Computed values

1. Mg2GeO4 [Imma]: rigid-ion Morse (force field) (remark: without LO-TO splitting) highest optical phonon frequency at Γ 842 1/cm; vs experiment: Mg2GeO4 (Fd-3m): highest zone-centre phonon = 777 cm⁻¹ (powder, Raman)
2. V3HfN4 [I4/mmm]: GFN1-xTB (tight binding) volume 9 Å^3/atom
3. InAuMg2 [P4/mmm]: PET-OMAD-S (machine-learned potential) bulk elastic modulus 64 GPa
4. Sc2Se3 [P21/m]: PET-OMAD-S (machine-learned potential) volume 24 Å^3/atom
5. Al3ZnSc2 [R-3m]: HSE06 bulk elastic modulus 90 GPa
6. Al3CoPt2 [P4/mmm], -0.75% uniaxial strain parallel to [110]: HSE06 calculated bandgap energy 0.0 eV
7. AlIn3As2Sb2 [Cmm2], -0.5% uniaxial strain parallel to [010]: HSE06 cell parameter a 8.776 Å, lattice constant b 8.777 Å, length of lattice vector c 6.243 Å, ρ 5.282 g cm⁻³, mean distance to the closest neighbouring atom 2.612 Å, minimum first-shell coordination distance d_min of As 2.518 Å
8. SnCuSb2 [Cmmm]: mBEEF density of states within about 0.2 eV of the Fermi energy 0.474 states/eV per atom
9. CaCuTeF [P4/nmm]: vdW-DF3-opt2 minimum optical phonon frequency ω_min at the Γ point (imaginary modes negative) 37.77 1/cm
10. IrDySi3 [I4mm], -2% uniaxial strain parallel to [100]: PBEsol density of states within about 0.2 eV of the Fermi energy 1.596 states/eV per atom, spin polarisation near the Fermi level -84.70 %, highest spin magnetic moment among all atomic sites 4.661 Bohr magnetons, total energy per atom referenced to zero strain 3.302 meV atom⁻¹, uniaxial normal stress (compression negative) -3.166 GPa; vs experiment: unstrained IrDySi3 (I4mm): ordered moment = 8.7 μB (for Dy, average moment, incommensurate modulated structure, 161Dy Mossbauer)
11. CdCa2IBr5 [Cm]: HSE06+D3(BJ) hole effective mass (harmonic mean over directions) 0.703 mₑ, Voigt–Reuss–Hill shear modulus 9.65 GPa, VRH Young's modulus 24.75 GPa, maximum zone-centre vibrational frequency of the computational cell 241.4 1/cm, Ca2CdI6–Ca2CdBr6 mixing energy (C2/m endmembers as reference) -6.067 meV atom⁻¹, isotropic Poisson ratio (VRH) 0.282
12. Cu2AgAu [I4/mmm]: EAM (force field) bulk elastic modulus 126 GPa
13. SrMg2Zr3N6 [C2/m]: PBEsol hole effective mass (harmonic mean over directions) 0.435 mₑ, Voigt–Reuss–Hill shear modulus 112.5 GPa, VRH Young's modulus 277.5 GPa, maximum zone-centre vibrational frequency of the computational cell 631.6 1/cm, SrZrN2–MgZrN2 mixing energy (R-3m endmembers as reference) 84.06 meV atom⁻¹, isotropic Poisson ratio (VRH) 0.234
14. Ba2Sc2P2O [I4/mmm]: SevenNet-l3i5 (machine-learned potential) ΔEf -1.8 eV per atom
15. Al3B2P3As2 [R3m], (0001) biaxial strain, ε = +1.5%: OFR2 total energy per atom referenced to zero strain 4.713 meV atom⁻¹, mean in-plane stress σ∥ (positive = tensile) 2.819 GPa
16. AlScCO [P63mc], -1.6% uniaxial strain parallel to [1-100]: PBEsol minimum optical phonon frequency ω_min at the Γ point (imaginary modes negative) 120.6 1/cm, orientation-averaged phonon thermal conductivity at 300 K 27.63 W/mK, lattice thermal conductivity κ⊥ (normal to c) at 300 K 29.76 W/mK, lattice thermal conductivity in the c direction at 300 K 23.36 W/mK, directionally averaged lattice thermal conductivity at 300 K without isotope scattering 27.65 W/mK